First-principles data

| crystal | space group | system | experimental value | theory | remark | result |
|---|---|---|---|---|---|---|
| orthorhombic NiZr₃O | Cmcm, No. 63 | biaxial ε∥ = +2%, (001) plane | - | r²SCAN | - | lattice parameter a 3.402 Å; lattice constant b 11.16 Å; c lattice constant 8.666 Å; D_calc 7.030 g cm⁻³; mean distance to the closest neighbouring atom 2.381 Å; smallest first-neighbour distance of nickel 2.670 Å |
| rhombohedral CdGeN₂ (cadmium germanium nitride) | R3̄m, No. 166 | - | - | PBEsol | - | atomic volume 15.9 Å3/atom |
| tetragonal TaW₂B₂ | P4/mbm, No. 127 | - | - | PBEsol | - | second-order elastic constant C33 554.2 GPa; second-order elastic constant C44 212.1 GPa; polycrystalline Poisson's ratio ν (Hill average) 0.254; polycrystalline P-wave velocity 5.968 km/s; S-wave velocity of the polycrystalline material 3.425 km/s; Debye temperature from elastic constants 499.1 K |
| VRuPtAu | Pmmm | +3% biaxial strain in the (100) plane | - | rev-vdW-DF2 | - | mean density of states in a window of roughly ±0.2 eV centred on EF 0.998 states/eV per atom; mean Fermi speed 2.675 10⁵ m/s; spin polarisation in the vicinity of the Fermi level 46.50 %; highest spin magnetic moment among all atomic sites 0.811 Bohr magnetons; total energy per atom referenced to zero strain 22.73 meV atom⁻¹; half-trace of the in-plane stress tensor (compression negative) 7.745 GPa |
| tetragonal SnCdSb₂ | I4̄2d, No. 122 | biaxial ε∥ = -1.2%, (100) plane | - | PET-MAD-S 1.6+D3(BJ) (machine-learned potential) | - | total energy per atom referenced to zero strain 1.731 meV atom⁻¹; half-trace of the in-plane stress tensor (compression negative) -0.656 GPa |
| rhombohedral IrAuSe₂ | R3̄m, No. 166 | - | - | PET-OMAD-S (machine-learned potential) | - | lowest optical phonon frequency at Γ (imaginary shown as negative) 63.65 1/cm |
| rhombohedral Cu₂LiSr | R3̄m, No. 166 | - | - | r²SCAN | - | (ρλ)_c 25.81 10⁻¹⁶ Ω m² |
| tetragonal PtBaTe | I4₁md, No. 109 | - | - | PBEsol | - | second-order elastic constant C33 136.3 GPa; second-order elastic constant C44 17.95 GPa; polycrystalline Poisson's ratio ν (Hill average) 0.340; polycrystalline P-wave velocity 3.350 km/s; S-wave velocity of the polycrystalline material 1.648 km/s; Debye temperature from elastic constants 181.2 K |
| tetragonal Co₈Pd | I4/mmm, No. 139 | - | - | r²SCAN | without LO-TO splitting | highest optical phonon frequency at Γ 273 1/cm |
| rhombohedral Al₂In₂Sc₃N₇ | R3̄m, No. 166 | - | - | HSE06 | - | calculated lowest direct band-gap energy E_dir 2.304 eV |
| CuCNS | P63mc | - | CuCNS (Pbca): volume = 16.53 Å³/atom (diffraction) | SevenNet-0 (machine-learned potential) | - | atomic volume 17.5 Å3/atom |
| orthorhombic PdPtTa₂ | Cmmm, No. 65 | biaxial ε∥ = +1.5%, (001) plane | - | PBEsol | - | mean density of states in a window of roughly ±0.2 eV centred on EF 0.631 states/eV per atom; mean Fermi speed 5.474 10⁵ m/s; half-trace of the in-plane stress tensor (compression negative) 7.475 GPa |